MS2 run on cubic lead hafnate finished: volume = 13.8 Å³ per atom [measured: PbHfO3 (Pbam): volume 13.97 Å³/atom (diffraction)]
LDA run on CdAuSb (P4/nmm, tetragonal) finished: volume = 24.0 Å³ per atom
LDA run on 1T-hafnium diselenide, -1.5% isotropic strain within the (0001) plane finished: volume = 22.8 Å³ per atom
PET-OMat-S (machine-learned potential) run on cubic strontium nickel tungstate (Fm-3m, cubic) finished: volume = 12.8 Å³ per atom [measured: Sr2NiWO6 (I4/m): volume 12.22 Å³/atom (diffraction)]
PET-OMat-S (machine-learned potential) run on Nb2CAs MAX phase finished: volume = 14.6 Å³ per atom
BKS (force field) run on high tridymite (silica), +0.8% isotropic strain within the (10-10) plane finished: volume = 17.1 Å³ per atom [measured: unstrained SiO2 (P63/mmc): volume 15.23 Å³/atom (diffraction)]
r2SCAN run on Y3Ag4 (R-3, rhombohedral) finished: volume = 23.1 Å³ per atom
BLYP run on Zr2HfO6 (I4/mmm), at 6 GPa finished: volume = 11.1 Å³ per atom
SevenNet-0 (machine-learned potential) run on Ti2NbTa2C5 (C2/m, monoclinic), +0.75% isotropic strain within the (100) plane finished: volume = 11.0 Å³ per atom
PET-OMat-S (machine-learned potential) run on Zn4ZrGeSi2N8 (P1, triclinic) finished: volume = 11.7 Å³ per atom
rigid-ion Morse (force field) run on MgZnTi2O6 (R3, rhombohedral), -0.5% isotropic strain within the (0001) plane finished: volume = 10.4 Å³ per atom
MACE-MPA-0 (machine-learned potential) run on NiCu2 (C2/m) finished: volume = 11.6 Å³ per atom
PBEsol run on CaTiO3 (calcium titanate) (P4mm, tetragonal) (remark: doubtful: it relaxed to a cell whose proportions differ from the given one's by over 8%) finished: volume = 11.7 Å³ per atom [measured: CaTiO3 (Pnma): volume 11.17 Å³/atom (298 K, diffraction)]
PET-OMat-S (machine-learned potential) run on SnSiGeO6 (P1, triclinic), -3% isotropic strain within the (001) plane finished: volume = 14.5 Å³ per atom
CHGNet 0.3.0 (machine-learned potential) run on Pb3Ti2SnO9 (P4/mmm, tetragonal), at p = 3 GPa finished: volume = 12.9 Å³ per atom
PBE run on NaLiNb2O6 (R3, rhombohedral) finished: volume = 11.8 Å³ per atom
r2SCAN+D3(BJ) run on paraelectric antimony sulfoiodide finished: volume = 30.1 Å³ per atom [measured: volume 29.73 Å³/atom (diffraction)]
PET-OMat-S (machine-learned potential) run on In2Ga2PAs3 (Pm, monoclinic) finished: volume = 25.8 Å³ per atom
MACE-MPA-0 (machine-learned potential) run on cubic BaZrO3 (Pm-3m), started as Pm-3m finished: volume = 15.4 Å³ per atom [measured: volume 14.73 Å³/atom (diffraction)]
PBE run on RbCuMnN2 (P-4m2, tetragonal), at p = 1.5 GPa finished: volume = 16.3 Å³ per atom
PET-OMAD-S (machine-learned potential) run on Cu2CdGeTe4 (I-4, tetragonal), -0.75% isotropic strain within the (110) plane finished: volume = 28.0 Å³ per atom
PBE+D3(BJ) run on ZrVS4 (P-6m2, hexagonal), +1% isotropic strain within the (0001) plane finished: volume = 19.3 Å³ per atom
r2SCAN run on Au2CuSn3 (Cm, monoclinic) finished: volume = 21.6 Å³ per atom
PET-OMat-S (machine-learned potential) run on Cu2MnSnTe4 (I-42m, tetragonal) finished: volume = 29.7 Å³ per atom